First-principles data

In2Au2CuAg3 in Pmm2, No. 25 by r2SCAN+rVV10 (remark: doubtful: it includes the strain energy of another functional's geometry) -> E_mix (ref. Ag3Cu3In2 and Ag3Au3In2, both Pmm2) -16.33 meV per atom
TiZr2HfN4 in R3m, No. 160, neutral interstitial C, 32-atom supercell, elemental reference states by PBE -> E_f 4.38 eV
As2Se3 (arsenic triselenide) in C2/m, No. 12, freestanding sheet, layer number N = 1 by PET-OMAD-S+D3(BJ) (machine-learned potential) -> energy of cleavage 0.81 J/m2
WMoSe4 in C2/m, sheet, 2 layers by PBE+D3(BJ) -> calculated VBM–CBM gap 1.16 eV [measured: Mo0.5W0.5Se2 (monolayer, P63/mmc): optical gap = 1.57 eV (monolayer, 300 K, photoluminescence)]
tetragonal SrC2 in I4/mmm, Ba substituting for Sr, 1 in 8 by r2SCAN+rVV10 -> calculated maximum bandgap in the neighbourhood of the Fermi energy 1.902 eV, calculated HOMO-LUMO gap 1.902 eV
GeSe2 (germanium diselenide) in P-3m1, No. 164, freestanding sheet, layer number N = 1 by PBE (remark: doubtful) -> electron work function 5.59 eV
In5PAs3Sb in Cm, No. 8, neutral In vacancy (site 4 of 5), 30-atom supercell, elemental reference states by MACE-MPA-0 (machine-learned potential) -> E_f 1.56 eV
AlGa2PAs2 in P3m1, No. 156, substitutional Si on the Ga site (next to 4 As), x_Si = 25% by PBEsol -> cell length a 3.992 angstrom, cell length c 9.476 angstrom, ⟨d⟩ from the doped site to its 4 NNs 2.384 angstrom, lattice volume change on a per-atom basis -0.422 %
ordered As2S1.5Se1.5 in Cm, No. 8, freestanding sheet, layer number N = 1 by PBE+D3(BJ) -> mean distance to the closest neighbouring atom 2.436 angstrom, out-of-plane distance between the outermost atoms 5.692 angstrom, cell length a 3.657 angstrom, cell parameter along the b axis 9.168 angstrom
chalcopyrite CuInSe2 in I-42d, (110) surface, 8.2 Å film by PBE -> electron affinity 4.31 eV [measured: CuInSe2 (chalcopyrite, I-42d): electron affinity = 4.58 eV (300 K)]
ZrSeS2 in Pm, No. 6, freestanding sheet, 2 layers thick by r2SCAN+D3(BJ) -> calculated minimum vertical band gap 1.072 eV
Cs3RbCl4 in Im-3m by r2SCAN (remark: doubtful: it includes the strain energy of another functional's geometry) -> E_mix (ref. RbCl and CsCl, both Pm-3m) 8.455 meV per atom